Within DFT (PBEsol), AuBiOTe [P4/nmm] is found to have a formation energy of -0.53 eV/atom.
TlLaHgBr6 [P312] (at 1 GPa) was studied in r2SCAN meta-GGA, where its volume equals 35.9 Å³/atom.
Within SG4, orthorhombic Be3CdSe2Te2 [Fmm2, no. 42] is found to have a computed band gap of 1.42 eV.
Within r2SCAN meta-GGA, tetragonal Ru2AlP [P4/mmm, no. 123] is found to have a density of states within about 0.2 eV of the Fermi level of 0.160 states/eV per atom, a mean Fermi velocity of 8.054 10⁵ m/s, a Drude plasma energy (mean over directions) of 5.596 eV, a Drude plasma energy (in the basal plane) of 6.039 eV, a Drude plasma energy (along c) of 4.585 eV and a resistivity times mean free path, ρλ (mean over directions) of 15.53 10⁻¹⁶ Ω m².
Measurements on unstrained VO2 (P42/mnm) find a volume of 9.77 Å³/atom (diffraction). rutile vanadium dioxide [P42/mnm, no. 136] (+1% uniaxial strain along [110]) was studied in DFT (PBEsol), where its volume equals 9.7 Å³/atom.
BeZn3S2Se2 [Cmm2] (+1% biaxial strain in the (001) plane, other dimensions held) was studied in DFT (PBEsol) (remark: without LO-TO splitting), where its highest zone-center phonon equals 467 cm-1.
orthorhombic HfV2C2 [Immm, no. 71] was studied in HSE06 hybrid DFT, where its volume equals 11.9 Å³/atom.
Within SevenNet-0+D3(BJ) (machine-learned potential), PNO2F6 [Cmmm] (at 1 GPa) is found to have a volume of 11.9 Å³/atom.